Computed values

Formula; Symmetry; System; Method; Atomic volume [Å3/atom]; expt.
hcp In; -; starting from the Cmcm structure; PET-OMAD-S (machine-learned potential); 26; In (I4/mmm): volume 25.49 Å³/atom (diffraction)
InB3Sb2As2; Amm2; -; DFT-PBEsol; 19; -
Ba; Im-3m; -3% isotropic strain within the (001) plane; HSEsol; 62; unstrained Ba (Im-3m): volume 62.50 Å³/atom (5 K, diffraction)
Ga2Al2As3P; Cmm2; -; DFT-PBEsol; 22; -